First-principles data

We ran PBEsol on orthorhombic Ba3GeS5 in Pnma and found that its atomic volume is 26.6 Å³ per atom. When Ba3GeS5 (Pnma) is measured, the volume is 27.49 Å³/atom (296 K, diffraction).
When Bi3FeMo2O12 in C2/c is calculated with HSE06, the atomic volume is 14.0 Å³ per atom.